Computed values

Compound, Space group, Functional, Result, observed
ScAlSe3, C2/m, DFT-r2SCAN, net spin moment 0.00 μB per atom, -
Y5Co3, Cmcm, DFT-r2SCAN, shear modulus μ 27 GPa; Young's modulus 68 GPa, -
BaCuSi (102), Pnma, DFT-r2SCAN, surface energy 0.72 J m⁻², -
Ca2FeScO5, Pmc21, r2SCAN+U, largest local moment 3.72 μ_B; magnetic polarization J 0.00 T; E(lowest non-FM order) − E(FM) -84.9 meV per magnetic atom, -
Ga2GeO5, Pnma, DFT-r2SCAN, mass density 5.10 g/cm^3; cohesive energy (E_coh) 4.92 eV per atom, Ga2GeO5 (Pnnm): density = 4.98 g/cm³
Ti2Pd5 (11-3), C2/c, DFT-r2SCAN, surface energy 1.77 J m⁻², -
niobium(IV) oxide, P2_1/c, DFT-r2SCAN, B0 225 GPa, "NbO2 (distorted rutile (alpha), I41/a): bulk modulus = 236 GPa (single crystal, ultrasonic measurements)"
Pb2AcBr2F5, P6_3/mmc, r2SCAN+rVV10, formation energy per atom -2.89 eV per atom, -